PBEsol gives LaAgOS (P3m1) (+3.6% uniaxial strain along [1-100], other dimensions held) (remark: doubtful: the gap is so narrow that the bands may be crossed or inverted) a theoretical band gap of 0.07 eV.
HSE06@PBE gives hexagonal K$_5$NaSe$_3$ (P$\bar{6}$2m) (on the lattice of Rb5NaSe3) a theoretical band gap of 1.81 eV.
HSE06 gives rhombohedral elemental selenium (Se) (R$\bar{3}$) a theoretical band gap of 2.07 eV. Experiment gives it a band gap of 1.9 eV (rhombohedral (Se6 rings)).
PBE predicts that ZrVSiGe (Pmm2) (+2.4% biaxial strain in the (001) plane, other dimensions held) has a theoretical band gap of 0.00 eV.
PBEsol gives trigonal ordered In$_{0.5}$Al$_{0.5}$Sb (P3m1) a theoretical band gap of 0.41 eV.
HSE06 predicts that hexagonal Ga$_2$N$_3$Sc (P6$_3$mc) (+2.4% uniaxial strain along [11-20]) has a theoretical band gap of 3.09 eV.
HSE06@PBE predicts that AlSiGeTaO8 (I-4m2) (+1% biaxial strain in the (001) plane, other dimensions held) has a theoretical band gap of 5.68 eV.
PBE0@PBE predicts that alpha-tin(II) selenide (Pnma) (-1.2% biaxial strain in the (100) plane) has a theoretical band gap of 1.48 eV. As measured, unstrained SnSe (orthorhombic Pnma layered) has a band gap of 0.94 eV (powder, 300 K, diffuse reflectance).
GW (G0W0 from PBEsol) predicts that orthorhombic ordered Mg$_{0.5}$Zn$_{0.5}$O (Pmmn) has a theoretical band gap of 4.34 eV. When Mg0.5Zn0.5O (alloy) is measured, the band gap is 4.5 eV (film).
LAK predicts that orthorhombic AgCu$_3$Ni$_2$Sn$_2$ (Amm2) has a theoretical band gap of 0.00 eV.
AM05 predicts that cubic LaO$_6$RuSnTi (F$\bar{4}$3m) has a theoretical band gap of 0.00 eV.
PBE0 predicts that SiGe (P63mc) (-4.5% biaxial strain in the (0001) plane, other dimensions held) has a theoretical band gap of 1.27 eV. As measured, Si0.5Ge0.5 (alloy, amorphous) has an optical gap of 1.43 eV (film, hydrogenated a-Si,Ge:H, about 50 at.% Ge, magnetron sputtered, Tauc plot).
r²SCAN gives an ultrathin sheet of MoS$_4$Sn a theoretical band gap of 0.00 eV.
HSE06@PBE predicts that HgZnS2 (P3m1) has a theoretical band gap of 1.30 eV.
GW (G0W0 from PBE) predicts that cubic dilithium sulfide (Li$_2$S) (Fm$\bar{3}$m) (on the lattice of Li2Se) has a theoretical band gap of 5.13 eV.
PBE gives Sr2Co2O5 (P4/mmm) a theoretical band gap of 0.00 eV.
GW (G0W0 from PBE) gives rock-salt magnesium selenide (Fm$\bar{3}$m) (-1.2% biaxial strain in the (111) plane) a theoretical band gap of 2.95 eV. When unstrained MgSe (zinc blende, F-43m) is measured, the band gap is 4.05 eV (300 K).
r²SCAN predicts that a sheet of ZrTiS2Se2 (+0.5% uniaxial strain along a shortest lattice vector) has a theoretical band gap of 0.42 eV.
GW (G0W0 from PBEsol) gives cubic SrTiO3 (Pm-3m) (on the lattice of CaTiO3) a theoretical band gap of 3.52 eV. In the lab, unstrained SrTiO3 (Pm-3m) shows a band gap of 3.2 eV (bulk).
LDA gives tetragonal Bi$_3$Tl$_5$ (I4/mcm) (+0.75% uniaxial strain along [100]) a theoretical band gap of 0.00 eV.
optB88-vdW gives trigonal C$_3$Si$_2$Ti (P3m1) (+3% uniaxial strain along [0001]) a theoretical band gap of 0.70 eV.
PBEsol gives rock-salt CaTe (Fm-3m) (+1% uniaxial strain along [001]) a theoretical band gap of 1.37 eV. When unstrained CaTe (Fm-3m) is measured, the optical gap is 4.1 eV.
GW (G0W0 from PBE) predicts that monoclinic ordered Hf$_{0.5}$Ti$_{0.5}$O$_2$ (Pc) has a theoretical band gap of 4.58 eV. Experiment gives Hf0.5Ti0.5O2 (orthorhombic, Pbcn) an optical gap of 3.42 eV (film, annealed, indirect allowed transition, XPS Hf:Ti 0.38:0.62, optical absorption).
PBEsol predicts that trigonal HfN$_3$NbZr (P3m1) (+2.4% biaxial strain in the (0001) plane) has a theoretical band gap of 0.00 eV.
PBE+D3(BJ) predicts that trigonal CdS$_2$SeZn$_2$ (P3m1) (+1.2% biaxial strain in the (0001) plane) has a theoretical band gap of 0.98 eV.
PBE gives trigonal C$_2$Ge$_2$PbSi$_3$ (P3m1) (at 15 GPa) a theoretical band gap of 0.00 eV.
HSE06 predicts that cubic lutetium disilicate (Lu$_2$Si$_2$O$_7$) (Fd$\bar{3}$m) (on the lattice of Lu2Ti2O7) has a theoretical band gap of 5.32 eV. In experiments on unstrained Lu2Si2O7 (C2/m), the optical gap is 7.15 eV (10 K, exciton peak in synchrotron VUV luminescence excitation).
PBEsol gives ZrPt6Si6 (P6/mmm) a theoretical band gap of 0.00 eV.
GW (G0W0 from PBE) predicts that orthorhombic O$_6$SnTi$_2$ (C222) has a theoretical band gap of 5.51 eV.
PBE predicts that tetragonal AgInSe (P4/mmm) (on the lattice of InNaSe) has a theoretical band gap of 0.00 eV.
LDA predicts that tetragonal dibismuth tetroxide (BiO$_2$) (I4$_1$/amd) has a theoretical band gap of 0.00 eV. Measurements on BiO2 (C2/c) find a band gap of 2.0 eV (powder).
PBE0@PBE predicts that Ge3N4 (I-43d) (+1.5% biaxial strain in the (111) plane, other dimensions held) has a theoretical band gap of 3.62 eV.